When ThGeO4 (I41/amd) is measured, the volume is 14.24 Å³/atom (diffraction). We ran r²SCAN on zircon ThGeO$_4$ and found that its volume per atom is 14.4 Å³ per atom. As measured, Li (Fm-3m) has a volume of 21.35 Å³/atom (diffraction). When Li (Fm$\bar{3}$m) is calculated with PBEsol, the volume per atom is 20.2 Å³ per atom. When ordered CdTe$_{0.25}$Se$_{0.75}$ (P$\bar{4}$3m) is calculated with PET-MAD-S 1.6+D3(BJ) (machine-learned potential), the volume per atom is 29.9 Å³ per atom. We ran MACE-MPA-0+D3(BJ) (machine-learned potential) on LaScAl$_2$O$_6$ (Imm2) and found that its volume per atom is 10.3 Å³ per atom. As measured, CdO (Fm-3m) has a volume of 12.94 Å³/atom (diffraction). We ran PBE+D3 on rock-salt CdO and found that its volume per atom is 13.6 Å³ per atom. When VMoC (I$\bar{4}$m2) is calculated with r²SCAN, the volume per atom is 11.8 Å³ per atom. We ran PBEsol on ordered Cd$_{0.5}$Mg$_{0.5}$O (R$\bar{3}$m) and found that its volume per atom is 11.2 Å³ per atom. When Zn$_3$CdTe$_2$Se$_2$ (Cmm2) is calculated with PET-OMAD-S (machine-learned potential), the volume per atom is 26.6 Å³ per atom. When InAlSTe (C2) is calculated with PET-OMAD-S (machine-learned potential), the volume per atom is 26.7 Å³ per atom. When HgSnN$_2$ (R3m) is calculated with MACE-MPA-0 (machine-learned potential), the volume per atom is 17.0 Å³ per atom. We ran PET-OMat-S (machine-learned potential) on Li$_4$Zn$_4$As$_3$P (P$\bar{4}$3m) and found that its volume per atom is 17.2 Å³ per atom. We ran SevenNet-l3i5+D3(BJ) (machine-learned potential) on Bi$_2$Sb$_2$Se$_3$S$_3$ (Cm) and found that its volume per atom is 25.9 Å³ per atom.